DFT results

- rock-salt CdSe, (001) surface, 11.3 Å thick film: AM05 density of electronic states g(E) within roughly 0.2 eV on either side of the Fermi level 0.134 states/eV per atom
- NiCu6 (C2/m), (100) surface, 12.6 Å film: PBEsol (remark: doubtful: the k-mesh, or the interpolation on it, may be too coarse) density of electronic states g(E) within roughly 0.2 eV on either side of the Fermi level 0.455 states/eV per atom
- NiAgIn3 (P3m1): PBEsol density of electronic states g(E) within roughly 0.2 eV on either side of the Fermi level 0.287 states/eV per atom
- epsilon-FeSi-type NiSi: PBEsol density of electronic states g(E) within roughly 0.2 eV on either side of the Fermi level 0.334 states/eV per atom
- TiPtSiGe (Pmn21): PBE density of electronic states g(E) within roughly 0.2 eV on either side of the Fermi level 0.405 states/eV per atom
- MoIr (R-3m): r2SCAN+rVV10 density of electronic states g(E) within roughly 0.2 eV on either side of the Fermi level 0.739 states/eV per atom, ⟨vF⟩ 6.720 10⁵ m/s
- SrNi2Ge2 (I4/mmm): PBEsol density of electronic states g(E) within roughly 0.2 eV on either side of the Fermi level 0.634 states/eV per atom
- Fe3Pt, film with its surfaces parallel to the (111) planes, ≈11 Å thick, Fe → Mn substitution at the outermost Fe sites: revPBE density of electronic states g(E) within roughly 0.2 eV on either side of the Fermi level 1.076 states/eV per atom, spin polarization near the Fermi level -50.85 %, maximum site-projected spin moment 3.631 μB
- Ti2HfCN2 (I4/mmm), (110) surface, 4.4 Å thick film: revPBE density of electronic states g(E) within roughly 0.2 eV on either side of the Fermi level 0.458 states/eV per atom
- FeB (Cmcm): LDA density of electronic states g(E) within roughly 0.2 eV on either side of the Fermi level 0.827 states/eV per atom, ⟨vF⟩ 2.416 10⁵ m/s, spin polarization near the Fermi level -57.53 %, maximum site-projected spin moment 1.093 μB; vs expt.: FeB (Pnma): ordered moment 1.1 μB (for Fe, 4 K, magnetisation)
- Fe3C, film with its surfaces parallel to the (100) planes, ≈8 Å thick, Fe → Ru substitution at the outermost Fe sites: revPBE density of electronic states g(E) within roughly 0.2 eV on either side of the Fermi level 0.862 states/eV per atom, spin polarization near the Fermi level -15.20 %, maximum site-projected spin moment 2.957 μB
- AgCuAl3 (P3m1), (11-20) surface, 6.3 Å thick film: SCAN (remark: doubtful) density of electronic states g(E) within roughly 0.2 eV on either side of the Fermi level 0.255 states/eV per atom